{"compound": "wolframite-type NiMoO4", "system": "under uniaxial strain of +2.4% in the [100] direction", "experiment": "unstrained NiMoO4 (C2/m): ordered moment = 1.62 μB (for Ni, 1.5 K, neutron powder diffraction)", "method": "r2SCAN meta-GGA", "remark": "not the ground state", "highest spin magnetic moment among all atomic sites [μ_B]": 1.656, "E_strain [meV per atom]": 3.024, "uniaxial stress σ (positive in tension) [GPa]": 3.887}